First-principles data

r²SCAN+rVV10 gives Au2SbS2 (space group C2/m) a net magnetic moment μ of 0.00 Bohr magnetons per atom. r²SCAN+rVV10 predicts that the (100) surface of MgB12C2 (space group Imma) has a VBM depth below vacuum (semi-local functional) of 5.17 eV and an electron affinity at the semilocal level of 2.79 eV. DFT-r2SCAN gives the Pt-Cu-Al compound Pt6Cu2Al (space group P42/mnm) a bulk elastic modulus of 235 GPa. r²SCAN+rVV10 gives the magnesium ruthenium antimonide MgRuSb (space group P4/nmm) a density ρ of 7.07 g/cc, a decomposition energy (negative if stable) of -27 meV per atom, a cohesive energy per atom of 4.12 eV/atom and a Fermi-level density of states of 0.61 per eV per atom. DFT-r2SCAN predicts that the (001) surface of Ti4Cu2In5 (space group P2/m) has a γ_surf of 1.21 J m-2. DD-RSH-CAM with spin-orbit coupling gives alpha-Ga4GeO8 (space group C2/m) a calculated band gap Eg of 5.90 eV. DFT-r2SCAN gives a (010)-oriented surface of Lu-Cu-Ga compound Lu2Cu2Ga3 (space group Cmmm) (remark: on (010), N next to Lu, H to Ga and Lu) a dissociation barrier of adsorbed NH3 (r2SCAN) of 0.97 eV, a DFT-r2SCAN transition-state energy for bond cleavage in NH3 of -0.095 eV and a r2SCAN dissociative adsorption energy of NH3 (adjacent fragments) of -0.88 eV. DFT-r2SCAN gives the Zr-Nb-Fe compound ZrNb2Fe9 (space group R-3m) a largest atomic magnetic moment of 2.63 μB, a net magnetization of 1.32 T, a magnitude of the spin polarization at the Fermi level of 18 % and a ferromagnetic stabilization energy relative to the lowest competing magnetic order of 23 meV per magnetic atom. DFT-r2SCAN predicts that the (301) surface of Rb3Ta(O2)4 (space group I-42m) (remark: may be polar) has a γ_surf of 0.39 J m-2. r²SCAN+rVV10, with faces that a learned potential relaxed and DFT didn't predicts that the hafnium tin oxide Hf3SnO8 (space group P2) has a 5 nm particle formation energy from slabs optimized with a machine learning potential rather than DFT of -3.179 eV/atom. RPBE predicts that a (100)-oriented surface of germanium ditelluride (GeTe2) (space group I-42d) (remark: relaxed again to an a axis 12% longer than its try's) has a RPBE adsorption energy of H of 0.56 eV. DFT-r2SCAN predicts that CdAl4As4Se (space group R3m) has a density ρ of 4.17 g/cc, a decomposition energy (negative if stable) of 11 meV per atom and a cohesive energy per atom of 3.59 eV/atom. DFT-r2SCAN predicts that KLiSi2O5 (space group P21) has a calculated band gap Eg of 5.55 eV. r²SCAN+rVV10 gives a (211)-oriented surface of scandium indium sulfide ScInS3 (space group I41/amd) (remark: may be polar) a γ_surf of 0.67 J m-2. DFT-r2SCAN gives the (11-20) surface of W2Ni3Si (space group P63/mmc) an electron work function of 4.65 eV. DFT-r2SCAN gives Ir2Ge3 (space group P63/mmc) a calculated band gap Eg of 0.00 eV. r²SCAN+rVV10 predicts that HoAu3(NO2)4(NO3)16(110) (space group P-1) has a γ_surf of 0.24 J m-2. r²SCAN+U gives Na12Co4NbO4(CO3)4(PO4)3 (space group P1) a bulk elastic modulus of 67 GPa. rev-vdW-DF2 predicts that orthorhombic germanium(II) sulfide (space group Pnma) has a density ρ of 4.15 g/cc and a decomposition energy (negative if stable) of -81 meV per atom. Experiment gives GeS (Pnma) a density of 4.24 g/cm³ (orthorhombic, single crystal, calculated from X-ray cell). DFT-r2SCAN gives a (111)-oriented surface of yttrium aluminum germanide Y2AlGe (space group Amm2) a γ_surf of 1.16 J m-2. r²SCAN+rVV10 predicts that the lanthanum germanide LaGe3 (space group Cmcm) has a formation enthalpy of -0.52 eV/atom. DFT-r2SCAN predicts that the silver bismuth platinum sulfide AgBiPtS2 (space group Cmc21) has a bulk elastic modulus of 83 GPa. DFT-HSE06 predicts that barium magnesium tetrafluoride (BaMgF4) (space group Cmc21) has an average volume per atom of 14.8 A^3/atom. When it is measured, the volume is 14.47 Å³/atom (150 K, diffraction). r²SCAN+rVV10 predicts that the neodymium beryllium antimonide Nd2BeSb4 (space group P-4m2) has a modulus of elasticity in shear of 39 GPa and a Young modulus of 99 GPa. DFT-r2SCAN predicts that a dilute Ru solute in ruthenium platinum boride RuPt15B16 (space group Cm) has a dopant solution energy of 0.29 eV, an enthalpy of solution of the dopant at saturation of 1.22 eV, an impurity relaxation volume Ω_rel of -1.4 Å³ and a binding energy E_bind between a dopant atom and a vacancy of -0.01 eV. DFT-HSE06 predicts that SrAg2SiSe4 (space group I-42m) has a calculated band gap Eg of 0.92 eV. DFT-r2SCAN predicts that the lutetium scandium manganese silicide LuSc3Mn4Si4 (space group Pm) has a calculated band gap Eg of 0.00 eV. the study of adsorption in BEEF-vdW (on RPBE's structures) predicts that a (10-12)-oriented surface of scandium hafnium nitride ScHf2N3 (space group P-3m1) has a standard deviation of the hydrogen adsorption energy over the BEEF-vdW ensemble of 0.22 eV. RPBE predicts that a (0001)-oriented surface of strontium aluminum silicide SrAl2Si2 (space group P-3m1) (slab: large) has a RPBE adsorption energy of Cl of -0.744 eV. DFT-r2SCAN gives the silver zirconium selenide Ag2ZrSe3 (space group C2/m) an average volume per atom of 24.1 A^3/atom. HSE06+D3 predicts that Pb18TiSiO22 (space group I4) (no spin) has a calculated Eg (direct) of 2.71 eV and a density ρ of 9.41 g/cc. r²SCAN+rVV10 predicts that a (130)-oriented surface of strontium cadmium arsenide Sr2CdAs2 (space group Cmc21) has a γ_surf of 0.78 J m-2.